When ordered Ga0.5Al0.25In0.25As0.75Sb0.25 in Cm ((100) plane strained biaxially by -1%) is calculated with GGA-PBEsol, the calculated min. direct gap is 0.314 eV.
We ran HSE on NbSbP2O10 in P4mm (+1.6% biaxial strain in the (001) plane) and found that its calculated min. direct gap is 2.941 eV.
We ran HSE on Fr2CuAgTiS4 in C222 (uniaxially strained by +2% along [010]) and found that its calculated min. direct gap is 3.107 eV.
We ran DD-r²SCANH on ZnAl2HfO6 in R3 and found that its calculated min. direct gap is 7.505 eV.
We ran DD-r²SCANH on InGa2Al3As6 in P3m1 and found that its calculated min. direct gap is 1.514 eV.
We ran HSE06+D3(BJ) on β-V2O5 ((001) plane strained biaxially by -2.4%) and found that its calculated min. direct gap is 3.327 eV, its elastic strain energy is 11.21 meV per atom and its mean biaxial stress (tension positive) is -6.742 GPa. When unstrained V2O5 (Pmmn) is measured, the smallest direct gap is 2.3 eV (powder, diffuse reflectance).
When BeSe in P42/mnm (uniaxially strained by -2% along [001]) is calculated with GGA-PBEsol, the calculated min. direct gap is 3.398 eV. Measurements on unstrained BeSe (zincblende, F-43m) find a smallest direct gap of 5.5 eV (direct gap at zone centre).
We ran HSE on In2BNP2 in Cm (uniaxially strained by -2.25% along [001]) and found that its calculated min. direct gap is 0.751 eV, its elastic strain energy is 3.458 meV per atom and its axial stress under uniaxial loading (tensile positive) is -2.840 GPa.